DFT results

Q: What does HISS give for MgSc3FeCo (space group I4/mmm)?
A: The calculated electronic band gap is 0.0 eV.

Q: What does r²SCAN+D3(BJ) give for Hf3SSe3Te2 (space group P3m1) (remark: without LO-TO splitting)?
A: The highest phonon wavenumber at q = 0 (without LO–TO splitting) is 290 1/cm.

Task: estimate the r2SCAN meta-GGA result for LiScAuGa (space group F-43m).
Answer: unit cell dimension a 6.380 Å, density 8.149 g/cm³ and mean nearest-neighbor separation 2.763 Å

Q: What does DFT (PBEsol) give for zinc-blende BP (space group F-43m)?
A: The calculated smallest valence-to-conduction band gap at the same k-point is 3.379 eV.
In the lab, BP (F-43m) shows a smallest direct gap of 4.25 eV (film, photo- and electroreflectance).

Task: estimate the DFT (PBEsol) result for Zr4Cu3In (space group P4/mmm).
Answer: K_0 116 GPa

Q: What does r²SCAN+D4 give for Zn2CdSe2Te (space group Cmc21)?
A: The average electron effective mass is 0.11 m₀.

Task: estimate the PET-OMat-S (machine-learned potential) result for FePtNi (space group I4mm) (+1.6% biaxial strain in the (110) plane).
Answer: lowest q = 0 optical phonon frequency ν_opt (minus sign if imaginary) 112.1 1/cm

Task: estimate the r2SCAN meta-GGA result for Cs2K2Cd4AsP3 (space group Cm).
Answer: V/N 31 Å3/atom